Calculated properties

Zn2GaPN4 (I-42m) by r2SCAN meta-GGA → magnetic moment 0.00 μB/atom
KMn2PS (I4mm) by r2SCAN meta-GGA → max. atomic moment 3.82 Bohr magnetons, magnetisation μ0M 0.00 T, energy gain of the FM state over the most stable alternative spin configuration -541.5 meV per magnetic atom
InGaAs2 (I-42d) by r2SCAN+rVV10 → mean atomic volume 25.1 A^3/atom
Hg4O3Br (P-1) by r2SCAN+rVV10 → magnetic moment 0.00 μB/atom
NaLu3MnF12 (P3) by r2SCAN meta-GGA → mean atomic volume 11.9 A^3/atom
Ca2LaPbN (P4/mmm) by GGA-PBE → computed band gap Eg 0.00 eV
Ba2ZrTcO6 (I4/mcm) by r2SCAN meta-GGA → theoretical density 6.64 g cm⁻³, formation energy ΔEcp relative to the most competing phases 9 meV per atom, E_coh per atom 6.30 eV per atom
Zr3Cd (I4/mmm) by r2SCAN meta-GGA → formation energy -0.08 eV per atom
HfIr2Be3 (P6/mmm) by GGA-PBE → rigidity modulus 74.9 GPa, elastic modulus (E) 199 GPa
MnTcBr6 (R3) by r2SCAN meta-GGA → mean atomic volume 30.0 A^3/atom
Mg5Si2Te (P4/nmm) by HSE06 hybrid DFT → computed lowest direct bandgap 0.93 eV
iron digermanide (FeGe2) (I4/mcm) by GGA-PBE → max. atomic moment 1.49 Bohr magnetons, magnetisation μ0M 0.00 T, magnitude of the spin polarisation of the Fermi-level density of states 0.0 %, energy gain of the FM state over the most stable alternative spin configuration -26 meV per magnetic atom; vs measured: ordered moment = 1.2 μB (tetragonal Al2Cu type, for Fe)